| Compound | Space group | System | Theory | Remark | Average volume per atom [A^3/atom] | experiment |
|---|---|---|---|---|---|---|
| Pb2ZnS2Se | P-3m1 | - | PET-OMat-S (machine-learned potential) | - | 24 | - |
| hexagonal close-packed zirconium | - | uniaxial strain ∥ [11-20]: +2% | DFT (PBE) | - | 24 | unstrained Zr (P63/mmc): volume 23.28 Å³/atom (diffraction) |
| Cd2SeTe | R3m | - | CHGNet 0.3.0 (machine-learned potential) | - | 33 | - |
| KMo2O4 | Fd-3m | - | MACE-MPA-0 (machine-learned potential) | not the ground state | 16 | - |
| Sn2GeSiO8 | Cmm2 | biaxial ε∥ = +3%, (010) plane | rigid-ion Morse (force field) | - | 11 | - |
| WMoS3Se | P3m1 | - | rev-vdW-DF2 | - | 19 | - |
| lithium tantalate | P21/c | - | DFT (PBEsol) | - | 12 | LiTaO3 (R3c): volume 10.57 Å³/atom (293 K, diffraction) |
| RuCoAl2 | P4/mmm | - | DFT (PBE) | - | 13 | - |
| W6ZnSiSe6 | P-6 | pressurized to 3 GPa | DFT (PBE) | - | 18 | - |
| lithium calcium aluminum fluoride (LiCAF) | - | biaxial ε∥ = -1.5%, (0001) plane | PET-OMat-S (machine-learned potential) | - | 12 | unstrained LiCaAlF6 (P-31c): volume 11.57 Å³/atom (diffraction) |
| Sn3GeTe3Se | R3m | - | PET-OMat-S (machine-learned potential) | - | 32 | - |
| YAl5N6 | P-3m1 | at 12 GPa | r2SCAN meta-GGA | - | 9 | - |
| Ti2PdCoSi4 | Pm | - | MACE-MPA-0 (machine-learned potential) | - | 15 | - |
| YSc2InN4 | P2/m | +3.6% biaxial strain in the (001) plane | PET-OMAD-S (machine-learned potential) | - | 13 | - |
| L10 MnGa | P4/mmm | - | DFT-LDA | - | 12 | - |
| Hf3Nb2O10 | I4/mmm | - | r2SCAN meta-GGA | - | 10 | - |
| Si7C4Ge3 | R3m | pressurized to 3 GPa | DFT-LDA | - | 13 | - |
| YBiTe3 | R3m | - | DFT-LDA | - | 32 | - |
| B2 PdIn | - | - | DFT (PBE) | - | 18 | - |
| CaZn3O4 | I-42m | - | DFT (PBEsol) | - | 13 | - |
| YLuO3 | P3m1 | - | revPBE | - | 14 | - |
| PdNi3Ge4 | Pm | - | DFT (PBEsol) | - | 14 | - |
| Li3V2SbO6 | C2/m | - | PBE+U | - | 10 | - |
| In8P3As5 | Pm | Pm order with 42% unlike pairs | GFN1-xTB (tight binding) | - | 27 | - |